Computed values

Calculations on CsRbNaYCl6 in F-43m (-2.4% (001) biaxial strain, out-of-plane dimension fixed) with r²SCAN yield a mean electron effective mass of 1.34 electron masses.
With r²SCAN, we obtain for Ga7PAs4Sb2 in R3m a formation energy of -0.36 eV per atom.
Calculations on LuBiAl2O6 in P4/mmm with r²SCAN yield a volume of 10.2 Å³ per atom.
With HSE, we obtain for BaMo2O4 in Imma a net magnetic moment of 0.00 μB per atom.
Calculations on Pt2Ni in Cmcm with r²SCAN yield a volume of 14.0 Å³ per atom.
With r²SCAN, we obtain for ordered Sn0.5Ge3.5C in I-4m2 (uniaxially strained by -0.75% along [100]) (remark: doubtful) a density of states within about 0.2 eV of the Fermi level of 0.146 states/eV per atom.
With PET-OMAD-S (machine-learned potential), we obtain for SrCu2S2 in I4/mmm an elastic constant C44 of 24.62 GPa, a Poisson's ratio (Hill average) of 0.310, a longitudinal speed of sound in a polycrystal of 4.746 km/s, a transverse speed of sound in a polycrystal of 2.489 km/s and an elastic Debye temperature of 321.4 K.
With GGA-PBEsol, we obtain for BaRh2Bi2 in I4/mmm a density of states within about 0.2 eV of the Fermi level of 0.764 states/eV per atom.
Calculations on MnFe in Pm-3m with r²SCAN yield a density of states within about 0.2 eV of the Fermi level of 1.178 states/eV per atom, a mean Fermi velocity of 3.037 10⁵ m/s, a spin polarisation near the Fermi level of -80.13 % and a largest spin moment on one atom of 3.469 μB.
With r²SCAN, we obtain for K3RbMgP2 in R3m a hole mass (harmonic mean over directions) of 2.586 m_e.
Calculations on Cd3HgZn4Se8 in R3m (at 3 GPa) with HSE yield a computed smallest direct gap of 1.220 eV.
Calculations on TaCrAl6 in P4/mmm with PET-OMat-S (machine-learned potential) yield a bulk modulus of 121 GPa.
Calculations on beta-acetonitrile (C2H3N) in Cmc2_1 with HSE06+D3 yield a computed smallest direct gap of 8.435 eV.
Calculations on CsNaZnS2 in C2/c (uniaxially strained by -3% along [100]) with GGA-PBEsol yield a mean electron effective mass of 0.25 electron masses.
Calculations on MgSn2S2Se in I4mm with PET-OMAD-S (machine-learned potential) yield a formation energy of -0.72 eV per atom.
Calculations on SnTe2 in P6_3mc (biaxially strained by -3% in the (0001) plane) with r²SCAN+rVV10 yield a strain normal to the (0001) plane of 5.556 %.
With r²SCAN+rVV10, we obtain for TaTiNbW4Cr in R-3m (R-3m ordered phase, 0% dissimilar pairs) a density of states within about 0.4 eV of the Fermi level of 0.791 states/eV per atom and an energy relative to the R3m order of 0.198 meV/atom.
With GGA-PBEsol, we obtain for gamma-Ge3N4 in Fd-3m (-2.4% biaxial strain in the (110) plane) (remark: doubtful: two programs disagree under PBEsol) an energy relative to the unstrained cell of 21.22 meV/atom.
With r²SCAN-L, we obtain for SrW2O6 in C2/m a volume of 14.1 Å³ per atom.
Calculations on TiNb2Pb in P4_2/mmc with PBEsol+DMFT yield a largest lasting moment of a d shell in the paramagnet of 0.406 μB, a largest instantaneous moment of a d shell of 1.760 μB and a mass enhancement of the quasiparticles of 1.246.
Calculations on SnSTe in P3m1 with SCAN+rVV10 yield a density of states within about 0.2 eV of the Fermi level of 0.306 states/eV per atom, a mean Fermi velocity of 4.018 10⁵ m/s and an energy relative to the P2/m structure of 48.42 meV/atom.
With GGA-PBEsol, we obtain for Co5CuTi6 in Cmmm a net magnetic moment of 0.24 μB per atom.
Calculations on Sc3Ag2Cu in P-3m1 with GGA-PBEsol yield a lowest optical phonon at the zone centre (negative if imaginary) of 55.94 cm⁻¹.
With r²SCAN, we obtain for Ba2MgSeO6 in Fm-3m a median energy of the optical transitions of 10.00 eV.
With BEEF-vdW, we obtain for Ir3B2 in Imma (-1.5% uniaxial strain along [001], other dimensions held) a density of states within about 0.2 eV of the Fermi level of 0.364 states/eV per atom.
With HSE03, we obtain for Co2Pt2Ni3 in C2/m (+2.4% uniaxial strain along [010]) a density of states within about 0.2 eV of the Fermi level of 0.345 states/eV per atom, a spin polarisation near the Fermi level of -35.35 %, a largest spin moment on one atom of 2.305 μB, an energy relative to the unstrained cell of 3.337 meV/atom and a uniaxial stress, positive in tension of -2.805 GPa.
With SCAN, we obtain for Sn3S2Se4 in P-3m1 (P-3m1 ordered phase, 33% dissimilar pairs) (remark: doubtful: it includes the strain energy of another functional's geometry) a formation energy of -0.38 eV per atom.
Calculations on Nb3CrAl2B2 in P3m1 with r²SCAN yield a density of states within about 0.2 eV of the Fermi level of 0.465 states/eV per atom, a shear modulus (Hill average) of 107.1 GPa, a Young's modulus (Hill average) of 263.8 GPa, an elastic constant C11 of 292.2 GPa, an elastic constant C12 of 86.22 GPa and an elastic constant C13 of 117.1 GPa.
With LDA, we obtain for ordered LaCoSi0.5Ge0.5P in P2_1/m (ferromagnetic configuration) a density of states within about 0.4 eV of the Fermi level of 0.614 states/eV per atom and a largest spin moment on one atom of 0.000 μB.
Calculations on La2NiTiO6 in R-3 with GGA-PBEsol (remark: not the ground state) yield a largest spin moment on one atom of 1.532 μB. As measured, La2NiTiO6 (P21/c) has an ordered moment of 2.05 μB (for Ni, 1.5 K, neutron powder diffraction).
With GGA-PBEsol, we obtain for ScNiO3 in Pnma (AFM stacking of FM (001) layers) a computed band gap of 0.00 eV.
Calculations on Pt3NiSe8 in R-3m with r²SCAN+rVV10 yield a computed band gap of 0.00 eV.